Within DFT-r2SCAN, ordered In0.25Ga0.75As (space group Amm2, no. 38) (+3% isotropic strain within the (001) plane) is found to have a V/N of 24.9 Å³ per atom.
Within DFT-PBE, CoRu3Si4 (space group Pm, no. 6) is found to have a DOS within ~0.2 eV of E_F of 0.624 states/eV per atom, a spin polarization near E_F of -2.76 % and a maximum local spin moment of 0.476 Bohr magnetons.
Within DFT (LDA), La2ScMo (space group Pmm2) (remark: doubtful) is found to have a mean Fermi speed of 2.508 10⁵ m/s.
Within DFT-r2SCAN, WHf2SiO8 (space group P3m1, no. 156) (at a pressure of 8 GPa) is found to have a DOS within ~0.4 eV of E_F of 0.348 states/eV per atom.
Within DFT-PBE, MgScGaO4 (space group R3m, no. 160) is found to have an electron effective mass of 0.42 mₑ.
ScGaO3 (space group R32, no. 155) was studied in revPBE, where its bulk modulus K equals 170 GPa.
In experiments on Ge (diamond, Fd-3m), the highest zone-centre phonon is 300.7 cm⁻¹ (single crystal, 298 K, Raman scattering). Within GFN1-xTB (tight binding), β-tin Ge (space group I41/amd) (remark: without LO-TO splitting) is found to have a highest phonon wavenumber at q = 0 (without LO–TO splitting) of 76 1/cm.
Within PET-OMat-S (machine-learned potential), IrCuSbAs (space group P3m1, no. 156) is found to have a V/N of 18.6 Å³ per atom.
CoAg (space group P3m1, no. 156) (-1.5% isotropic strain within the (0001) plane) was studied in DFT-r2SCAN, where its DOS within ~0.2 eV of E_F equals 0.472 states/eV per atom, its mean Fermi speed equals 5.820 10⁵ m/s, its spin polarization near E_F equals -44.70 % and its maximum local spin moment equals 1.907 Bohr magnetons.
Within mBJ, YLuTa2O8 (space group C2, no. 5) (+1.2% isotropic strain within the (001) plane) is found to have an electron effective mass of 1.86 mₑ.
YScTa2O8 (space group P2, no. 3) was studied in DFT-PBEsol, where its electron effective mass equals 2.61 mₑ.
B2 LaZn was studied in PET-OMat-S (machine-learned potential) (remark: without LO-TO splitting), where its highest phonon wavenumber at q = 0 (without LO–TO splitting) equals 113 1/cm.
Within DFT-PBEsol, Sc6CdB2Sb (space group P4/mmm, no. 123) (+1.2% [001] uniaxial strain) is found to have an a-axis length of 4.592 angstrom, a unit-cell edge length c of 9.397 angstrom, a ρ of 4.404 g/cm³, a mean distance to the closest neighbouring atom of 2.497 angstrom, a min. Cd–1NN distance of 3.247 angstrom and a maximum distance from Cd to its first-shell neighbors of 3.277 angstrom.
Within rVV10, CdSn5O6 (space group Pm, no. 6) is found to have a hole effective mass m_h* harmonically averaged over directions of 1.290 mₑ.
Within MACE-MPA-0+D3(BJ) (machine-learned potential), TiSiN2O (space group Cc, no. 9) (+1.2% isotropic strain within the (001) plane) (remark: doubtful: it relaxed to a cell whose proportions differ from the given one's by over 8%) is found to have an energy relative to the unstrained structure of 2.900 meV/atom and a mean in-plane normal stress in the tension-positive convention of 2.867 GPa.
K2Ge2PSb (space group P3m1, no. 156) was studied in PW91, where its calculated band gap E_g equals 0.00 eV.
Within DFT-r2SCAN, CSi9 (space group Cm, no. 8) (-1.2% [001] uniaxial strain) is found to have an a-axis length of 12.22 angstrom, a unit-cell parameter b of 3.693 angstrom, a unit-cell edge length c of 8.961 angstrom, a ρ of 2.490 g/cm³, a mean distance to the closest neighbouring atom of 2.173 angstrom and a min. Si–1NN distance of 1.914 angstrom.
Hg2Zn2SeSTe2 (space group P3m1, no. 156) (+1.5% [0001] uniaxial strain) was studied in Stillinger-Weber (force field), where its energy relative to the unstrained structure equals 1.347 meV/atom and its σ (uniaxial, tension positive) equals 1.062 GPa.
Experiment gives AuSn (P63/mmc) a volume of 22.35 Å³/atom (diffraction). AuSn (space group Pm-3m) was studied in DFT-PBE, where its V/N equals 22.7 Å³ per atom.
Within DFT (LDA), Sr4Bi2PN (space group Amm2, no. 38) (remark: doubtful) is found to have a DOS within ~0.2 eV of E_F of 0.309 states/eV per atom.
Sn2Ge3SiN8 (space group C2/m) was studied in DFT-PBEsol, where its min. Si–1NN distance equals 1.932 angstrom and its maximum distance from Si to its first-shell neighbors equals 1.981 angstrom.
Within DFT-PBE, KCrF3 (space group C2/m) (-2.4% biaxial strain in the (001) plane) is found to have a magnetic moment of 0.80 μ_B/atom.
Measurements on ZrN (Fm-3m) find a volume of 11.99 Å³/atom (diffraction). Within DFT (LDA), rock-salt zirconium(III) nitride is found to have a V/N of 11.5 Å³ per atom.
Mg3Zn5O8 (space group P3m1) (P3m1 order with 12% unlike pairs) was studied in DFT-PBE (remark: doubtful: it includes the strain energy of another functional's geometry), where its relative energy taking the P3m1 atomic ordering with 38% unlike-species pairs as zero equals 3.322 meV/atom.
SiGe (space group P3m1) (+1.5% uniaxial strain along [0001]) was studied in Tersoff (force field), where its wavenumber of the lowest-lying optical phonon at the Brillouin zone centre (negative if imaginary) equals 56.62 1/cm.
calcium zirconium trioxide (space group P3m1, no. 156) was studied in SevenNet-l3i5+D3(BJ) (machine-learned potential) (remark: without LO-TO splitting), where its highest phonon wavenumber at q = 0 (without LO–TO splitting) equals 625 1/cm.
B2NP (space group P-6m2, no. 187) was studied in DFT (LDA), where its V/N equals 13.0 Å³ per atom.
Within DFT-PBEsol, a sheet of SnSe is found to have an ionization potential of 4.20 eV.
Experiment gives unstrained NaNO3 (R-3c) a volume of 12.50 Å³/atom (diffraction). Within DFT-PBEsol, nitratine (nitrate of soda) (-2.4% isotropic strain within the (0001) plane) is found to have a V/N of 12.2 Å³ per atom.
Within DFT-PBEsol, ZrVSiGe (space group Pmm2, no. 25) (at a pressure of 10 GPa) is found to have a maximum distance from Ge to its first-shell neighbors of 3.020 angstrom and a volumetric strain of -6.051 %.
Experimentally, As (R-3m) has a volume of 21.33 Å³/atom (78 K, diffraction). simple cubic arsenic was studied in DFT (LDA), where its V/N equals 19.3 Å³ per atom.
As measured, MgTiO3 (R-3) has a highest zone-centre phonon of 714 cm⁻¹ (powder, 293 K, Raman spectroscopy). magnesium titanium trioxide (space group R3m, no. 160) was studied in PBEsol+U (remark: without LO-TO splitting), where its highest phonon wavenumber at q = 0 (without LO–TO splitting) equals 704 1/cm.